First-principles data

## LaRu2Ga2B (space group P4/mmm)
PBEsol results
net moment: 0.0 μB per atom

## CaTiSiF2 (space group P3m1)
r2SCAN results
computed band gap: 0.5 eV

## Al2KGeAs (space group P2/m)
r2SCAN+rVV10 results
bulk modulus: 45 GPa

## Ga3Ag (space group R-3m)
r2SCAN, from the Fermi surface results
mean plasma frequency: 8.59 eV

## ordered Mg0.5Zn0.5Te (space group I-42d)
G0W0 with spin-orbit coupling results
computed band gap: 3.0 eV

## Sc2HfSe4 (space group Cmmm)
r2SCAN results
ratio of the second-greatest to the greatest of the three principal plasma energies: 0.82
share of sunlight that a flat surface absorbs: 61 %
transmittance of daylight through a film 10 nm thick: 75 %
plasmonic quality −ε1/ε2 at 633 nm: 0.00
reflectance at 633 nm: 10 %
contrast of the reflectance between polarisations at 633 nm: 2 points

## AlBeCu6 (space group Fm-3m), (100) slab
r2SCAN results
surface energy: 1.7 J/m²

## Pt5P5HS5Cl2 (space group Cc)
r2SCAN results
bulk modulus: 38 GPa

## Fe4Ba3Li2As6 (space group Immm)
r2SCAN results
net moment: 0.0 μB per atom

## TiSc2B4N (space group R-3m)
a learned potential, at 300 K with vibrations, on a structure that the potential relaxed and DFT didn't results
volume at 300 K with vibrations by a learned potential: 9.80 Å³ per atom

## Ti3SiB4 (space group P-6m2), (11-26) slab
PBEsol results
work function: 4.0 eV

## PdCl2 (space group P21/c)
r2SCAN results
volume: 23 Å³ per atom
lab value: PdCl2 (Pnnm): volume = 23.33 Å³/atom (diffraction)

## BiMg3N (space group Pm-3m)
r2SCAN+rVV10 results
computed band gap: 1.1 eV

## PdRh3Ac2Ge4 (space group P-4m2)
anisotropic Eliashberg theory in r2SCAN results
superconducting temperature by anisotropic Eliashberg theory in r2SCAN: 5.6 K

## ZnCu3Po4 (space group I-42m)
r2SCAN+rVV10, for the best-conducting or the mean polarisation results
energy of the lowest plasmon for the best-conducting or the mean polarisation: 2.20 eV

## NbTeSe (space group Imm2), (010) slab
PBEsol results
work function: 5.3 eV